crystal	space group	theory	atomic volume [Å^3/atom]	experimental value
trigonal Ta2SrBa3O9	No. 164	hybrid DFT (HSE06)	15.6	Ta2SrBa3O9 (P63/mmc): volume = 16.34 Å³/atom (diffraction)